Simulation summary

Ca2AgCd (P4/mmm); optB88-vdW; density of states within about 0.2 eV of the Fermi level: 0.816 states/eV per atom
Fe3PtMn2 (Cmmm, #65), on the lattice of Fe3PtPd2; r²SCAN; density of states within about 0.2 eV of the Fermi level: 0.660 states/eV per atom; spin polarisation near the Fermi level: -61.21 %; largest spin moment on one atom: 3.743 μB
Sn7Si (R3m), +0.75% biaxial strain in the (11-20) plane; HSEsol; density of states within about 0.2 eV of the Fermi level: 0.030 states/eV per atom; energy relative to the unstrained cell: 1.175 meV/atom; mean in-plane stress, positive in tension: 0.781 GPa
Ta2Nb (P4/nmm, #129); HSE; density of states within about 0.2 eV of the Fermi level: 1.172 states/eV per atom
La3As2O (Immm); HISS; density of states within about 0.2 eV of the Fermi level: 0.246 states/eV per atom
Ir2ZnSi (P4/mmm, #123); r²SCAN+SOC; density of states within about 0.2 eV of the Fermi level: 0.320 states/eV per atom
Pd2AgB (R3m); vdW-DF3-opt2; density of states within about 0.2 eV of the Fermi level: 0.241 states/eV per atom; mean Fermi velocity: 7.548 10⁵ m/s
RuB2 (ruthenium diboride) (Pmmn, #59), +0.5% biaxial strain in the (010) plane; TPSS; density of states within about 0.2 eV of the Fermi level: 0.212 states/eV per atom
Heusler ScCo2Sn, +1.5% biaxial strain in the (001) plane; r²SCAN+rVV10; density of states within about 0.2 eV of the Fermi level: 0.476 states/eV per atom; mean Fermi velocity: 3.939 10⁵ m/s; spin polarisation near the Fermi level: 12.94 %; largest spin moment on one atom: 0.912 μB; energy relative to the unstrained cell: 5.344 meV/atom; mean in-plane stress, positive in tension: 3.704 GPa [experiment: unstrained ScCo2Sn (Fm-3m): ordered moment 0.55 μB (for Co, magnetization at 5 K)]
Au3Ag2 (C2/m, #12), +1.2% biaxial strain in the (001) plane; r²SCAN; density of states within about 0.2 eV of the Fermi level: 0.251 states/eV per atom; energy relative to the unstrained cell: 1.594 meV/atom; mean in-plane stress, positive in tension: 1.201 GPa
Zr2AgZn6 (P6/mmm, #191); AM05; density of states within about 0.2 eV of the Fermi level: 0.588 states/eV per atom
Ir2RhCu (Pmm2, #25), on the lattice of Ir2RhPt; GGA-PBEsol; density of states within about 0.2 eV of the Fermi level: 1.118 states/eV per atom; mean Fermi velocity: 3.223 10⁵ m/s; Drude plasma energy (mean over directions): 5.520 eV; resistivity times mean free path, ρλ (mean over directions): 7.093 10⁻¹⁶ Ω m²
RbCu4S3 (P4/mmm, #123), on the lattice of KCu4S3; revTPSS (remark: doubtful: the average over energy may be far from the value at the Fermi level itself, and can even change the other way); density of states within about 0.2 eV of the Fermi level: 0.502 states/eV per atom
ZrTiSe2Te2 (P3m1, #156), +0.5% uniaxial strain along [11-20]; rVV10; density of states within about 0.2 eV of the Fermi level: 0.366 states/eV per atom; energy relative to the unstrained cell: 0.139 meV/atom; uniaxial stress, positive in tension: 0.331 GPa
WRu4Al3 (I4/mmm, #139); rev-vdW-DF2; density of states within about 0.2 eV of the Fermi level: 0.333 states/eV per atom
Cu2IrAg (Pmmm, #47), on the lattice of Ru2IrAg; r²SCAN; density of states within about 0.2 eV of the Fermi level: 0.817 states/eV per atom; mean Fermi velocity: 3.759 10⁵ m/s; Drude plasma energy (mean over directions): 5.383 eV; resistivity times mean free path, ρλ (mean over directions): 8.449 10⁻¹⁶ Ω m²
Zr3NiO (Cmcm, #63); optB88-vdW; density of states within about 0.2 eV of the Fermi level: 0.701 states/eV per atom
Cd4SSeTe2 (Pmm2, #25); vdW-DF-C09; density of states within about 0.2 eV of the Fermi level: 0.229 states/eV per atom
Au4CuIn (P3m1, #156); MS1; density of states within about 0.2 eV of the Fermi level: 0.269 states/eV per atom
TiPtS2Se2 (P-3m1, #164); r²SCAN+D3(BJ); density of states within about 0.2 eV of the Fermi level: 0.138 states/eV per atom
Sc2Ru3Ir (R-3m, #166); LDA; density of states within about 0.2 eV of the Fermi level: 0.897 states/eV per atom
Ti2GaN (R3m, #160); r²SCAN; density of states within about 0.2 eV of the Fermi level: 0.437 states/eV per atom; mean Fermi velocity: 3.683 10⁵ m/s; Drude plasma energy (mean over directions): 3.761 eV; Drude plasma energy (in the basal plane): 4.155 eV; Drude plasma energy (along c): 2.813 eV; resistivity times mean free path, ρλ (mean over directions): 14.79 10⁻¹⁶ Ω m²
RbVSe2 (I-4m2, #119); GGA-PBEsol; density of states within about 0.2 eV of the Fermi level: 0.461 states/eV per atom; mean Fermi velocity: 2.575 10⁵ m/s; spin polarisation near the Fermi level: 99.38 %; shear modulus (Hill average): 15.14 GPa; Young's modulus (Hill average): 39.27 GPa; elastic constant C11: 57.29 GPa
WC-type ZrSe; GFN1-xTB (tight binding); density of states within about 0.2 eV of the Fermi level: 2.150 states/eV per atom; mean Fermi velocity: 0.555 10⁵ m/s